HSE06@PBE gives monoclinic GaAlO3 a theoretical lowest direct band-gap energy E_dir of 5.364 eV. In experiments on GaAlO3 (alloy, R-3c), the band gap is 6.45 eV (film, XPS energy-loss onset).